Cu$_{2}$Sr$_{2}$Si (C2/c) / r2SCAN (remark: metallic, and in good metals electrons carry most of the heat) / bulk modulus divided by modulus of rigidity 1.90 / compressional wave velocity 3.92 km/s / sound velocity v$_{T}$ (shear mode) 2.18 km/s / Debye sound velocity v$_{D}$ 2.43 km/s / Debye temp. 255 K / κ$_{ph}$,min 0.57 W/(m K)
KHAs2O6 (P21/c) / r2SCAN / bulk modulus divided by modulus of rigidity 2.06 / compressional wave velocity 4.37 km/s / sound velocity v$_{T}$ (shear mode) 2.37 km/s / Debye sound velocity v$_{D}$ 2.64 km/s / Debye temp. 331 K / κ$_{ph}$,min 0.90 W/(m K)
IrMn$_{8}$Nb$_{3}$ (P3m1) / r2SCAN (remark: metallic, and in good metals electrons carry most of the heat) / bulk modulus divided by modulus of rigidity 1.21 / compressional wave velocity 5.09 km/s / sound velocity v$_{T}$ (shear mode) 3.20 km/s / Debye sound velocity v$_{D}$ 3.52 km/s / Debye temp. 432 K / κ$_{ph}$,min 1.1 W/(m K)
MnWB (Pnma) / r2SCAN (remark: metallic, and in good metals electrons carry most of the heat) / bulk modulus divided by modulus of rigidity 1.51 / compressional wave velocity 6.67 km/s / sound velocity v$_{T}$ (shear mode) 3.96 km/s / Debye sound velocity v$_{D}$ 4.38 km/s / Debye temp. 593 K / κ$_{ph}$,min 1.7 W/(m K)
Rh$_{2}$Ag$_{5}$F$_{12}$ (C2/m) / r2SCAN / bulk modulus divided by modulus of rigidity 4.89 / compressional wave velocity 3.58 km/s / sound velocity v$_{T}$ (shear mode) 1.44 km/s / Debye sound velocity v$_{D}$ 1.63 km/s / Debye temp. 198 K / κ$_{ph}$,min 0.60 W/(m K)
BiPd$_{6}$Se (R$\bar{3}$m) / r2SCAN (remark: metallic, and in good metals electrons carry most of the heat) / bulk modulus divided by modulus of rigidity 7.84 / compressional wave velocity 3.74 km/s / sound velocity v$_{T}$ (shear mode) 1.23 km/s / Debye sound velocity v$_{D}$ 1.40 km/s / Debye temp. 164 K / κ$_{ph}$,min 0.53 W/(m K)
AlAuEr (Pnma) / r2SCAN (remark: metallic, and in good metals electrons carry most of the heat) / bulk modulus divided by modulus of rigidity 2.10 / compressional wave velocity 4.04 km/s / sound velocity v$_{T}$ (shear mode) 2.18 km/s / Debye sound velocity v$_{D}$ 2.44 km/s / Debye temp. 266 K / κ$_{ph}$,min 0.63 W/(m K)
CuMn2F9 (P-3m1) / r2SCAN+U (remark: metallic, and in good metals electrons carry most of the heat) / bulk modulus divided by modulus of rigidity 2.38 / compressional wave velocity 6.99 km/s / sound velocity v$_{T}$ (shear mode) 3.63 km/s / Debye sound velocity v$_{D}$ 4.06 km/s / Debye temp. 506 K / κ$_{ph}$,min 1.4 W/(m K)
Cu$_{2}$YSrO$_{5}$ (P4/mmm) / r2SCAN / bulk modulus divided by modulus of rigidity 2.26 / compressional wave velocity 6.29 km/s / sound velocity v$_{T}$ (shear mode) 3.32 km/s / Debye sound velocity v$_{D}$ 3.71 km/s / Debye temp. 484 K / κ$_{ph}$,min 1.4 W/(m K)
Mg3ZrCu4 (R-3m) / r2SCAN (remark: metallic, and in good metals electrons carry most of the heat) / bulk modulus divided by modulus of rigidity 2.15 / compressional wave velocity 5.08 km/s / sound velocity v$_{T}$ (shear mode) 2.72 km/s / Debye sound velocity v$_{D}$ 3.04 km/s / Debye temp. 361 K / κ$_{ph}$,min 0.93 W/(m K)
Na4BiInO6 (C2) / r2SCAN / bulk modulus divided by modulus of rigidity 1.56 / compressional wave velocity 5.22 km/s / sound velocity v$_{T}$ (shear mode) 3.07 km/s / Debye sound velocity v$_{D}$ 3.40 km/s / Debye temp. 435 K / κ$_{ph}$,min 1.2 W/(m K)
SnRhNiLaP (P4/nmm) / r2SCAN (remark: metallic, and in good metals electrons carry most of the heat) / bulk modulus divided by modulus of rigidity 1.89 / compressional wave velocity 5.22 km/s / sound velocity v$_{T}$ (shear mode) 2.91 km/s / Debye sound velocity v$_{D}$ 3.24 km/s / Debye temp. 367 K / κ$_{ph}$,min 0.89 W/(m K)
Co$_{2}$Sr$_{2}$O$_{5}$ (Cm) / r2SCAN+U / bulk modulus divided by modulus of rigidity 2.16 / compressional wave velocity 5.04 km/s / sound velocity v$_{T}$ (shear mode) 2.70 km/s / Debye sound velocity v$_{D}$ 3.01 km/s / Debye temp. 373 K / κ$_{ph}$,min 1.0 W/(m K)
CoGe (P6/mmm) / r2SCAN (remark: metallic, and in good metals electrons carry most of the heat) / bulk modulus divided by modulus of rigidity 1.68 / compressional wave velocity 6.28 km/s / sound velocity v$_{T}$ (shear mode) 3.61 km/s / Debye sound velocity v$_{D}$ 4.01 km/s / Debye temp. 502 K / κ$_{ph}$,min 1.3 W/(m K); vs experiment: CoGe (P213): Debye temperature 403 K (calorimetric, T^3 term of the low-temperature heat capacity)
MgGaF5 (Immm) / r2SCAN / bulk modulus divided by modulus of rigidity 2.93 / compressional wave velocity 6.38 km/s / sound velocity v$_{T}$ (shear mode) 3.09 km/s / Debye sound velocity v$_{D}$ 3.47 km/s / Debye temp. 449 K / κ$_{ph}$,min 1.3 W/(m K)
Ba2Y2CuPtO8 (Pnma) / r2SCAN / bulk modulus divided by modulus of rigidity 1.99 / compressional wave velocity 5.53 km/s / sound velocity v$_{T}$ (shear mode) 3.04 km/s / Debye sound velocity v$_{D}$ 3.39 km/s / Debye temp. 420 K / κ$_{ph}$,min 1.1 W/(m K)